First-principles data

crystal & symmetry & case & theory & remark & result & measured \\
\hline
RuO2 & P42/mnm & -1.5% biaxial strain in the (001) plane & DFT (PBEsol) & - & DOS within ~0.2 eV of EF 0.527 states/eV per atom; Drude plasma energy ħω_p averaged over directions 3.614 eV; Drude plasma frequency for light polarized in the basal plane 3.641 eV; ωp ∥ c 3.559 eV; product of resistivity and electron mean free path, averaged over directions 12.06 10⁻¹⁶ Ω m²; in-plane ρ0 × λ (⊥ c) 12.24 10⁻¹⁶ Ω m² & RuO2 (P42/mnm): plasma energy = 3.16 eV (in the basal plane, for light polarised along a, at 10 K and at room temperature, from optical reflectivity, on a single crystal); unstrained RuO2 (P42/mnm): plasma energy = 5.22 eV (Drude term of Drude-Lorentz fit, bulk) \\
ZrWN & P3m1 & - & DFT (r2SCAN) & - & elastic stiffness constant C13 182.2 GPa; elastic stiffness constant C33 437.3 GPa; elastic stiffness constant C44 109.1 GPa; Drude plasma energy ħω_p averaged over directions 5.064 eV; Drude plasma frequency for light polarized in the basal plane 4.837 eV; ωp ∥ c 5.489 eV & - \\
Zr2HfCN2 & I4/mmm & - & DFT (r2SCAN) & - & ΔEf -1.7 eV atom⁻¹ & - \\
Y2C & R-3m & under uniaxial strain of -3% in the [0001] direction & DFT (LDA) & - & calculated electronic band gap 0.0 eV & unstrained Y2C (R-3m): band gap = 0 eV (metallic, no gap) \\
NiRhAl & P3m1 & - & MACE-MPA-0 (machine-learned potential) & - & elastic stiffness constant C44 66.05 GPa; Poisson's ratio from the Hill-averaged bulk and shear moduli 0.316; longitudinal wave velocity of the polycrystalline aggregate 5.713 km s⁻¹; speed of sound (shear waves, polycrystal) 2.964 km s⁻¹; θD^el 419.6 K & - \\
zinc-blende ZnS & F-43m & +3% isotropic strain within the (001) plane & DFT (PBEsol) & - & CBM effective mass 0.16 m₀ & unstrained ZnS (F-43m): electron mass = 0.2 m_e (infrared cyclotron resonance in pulsed fields) \\
ScAgSe2 & P-3m1 & - & GLLB-SC & - & CBM effective mass 0.65 m₀ & - \\
Zr2RuN & P63/mmc & - & DFT (PBEsol) & - & elastic stiffness constant C33 385.9 GPa; elastic stiffness constant C44 56.71 GPa; Poisson's ratio from the Hill-averaged bulk and shear moduli 0.318; longitudinal wave velocity of the polycrystalline aggregate 6.170 km s⁻¹; speed of sound (shear waves, polycrystal) 3.189 km s⁻¹; θD^el 433.2 K & - \\
AlBPSb & P3m1 & - & DFT (PBEsol) & doubtful & static dielectric constant κ 12 & - \\
AlGaP2 & R3m & - & DFT (LDA) & - & reciprocal of the direction-averaged inverse hole effective mass 0.258 m₀ & - \\
MgZn3Se4 & I-42m & - & PET-MAD-S 1.6 (machine-learned potential) & - & G_VRH 26.34 GPa; polycrystalline Young's modulus (Hill) 68.50 GPa; elastic stiffness constant C11 79.42 GPa; elastic stiffness constant C12 45.69 GPa; elastic stiffness constant C13 46.19 GPa; elastic stiffness constant C33 79.19 GPa & - \\
Cu2RhAg & P3m1 & - & DFT (PBEsol) & - & ΔEf 0.1 eV atom⁻¹ & - \\